Calculated properties

Crystal  Symmetry  System  Method  Result  lab value
tetragonal CaIrSi2P(103) surface  I4mm  -  GGA-PBEsol  γ_surf 1.33 J m⁻²  -
FeAl3Si2  Pbcn  -  r²SCAN, with independent particles  k_film(193 nm) 3.01; n (film, λ = 193 nm) 0.94; layer thickness d (OD = 3, λ = 193 nm) 37 nm  -
C14 WBe2  -  spin-orbit: if heavy  Eliashberg theory (on r²SCAN's linear response, with PBEsol's spin-orbit correction)  isotropic Eliashberg T_c (r2SCAN, SOC-corrected where applicable) 2.2 K; anisotropic Eliashberg Tc with the r2SCAN functional (incl. SOC correction, if any) 2.2 K; λ 0.49; electron-phonon-coupling-weighted log-average phonon energy 36.7 meV; γ (r2SCAN, with SOC correction if any) 4.21 mJ/(mol K²); clean-limit λ_L (r2SCAN, SOC-corrected where applicable) 87 nm  electron–phonon coupling constant 0.44 (polycrystal, by McMillan's formula, McMillan formula with Tc = 1.05 K)
monoclinic Cu2Ag2Sn  P21/m  -  r²SCAN+rVV10  bulk modulus B_0 115 GPa  -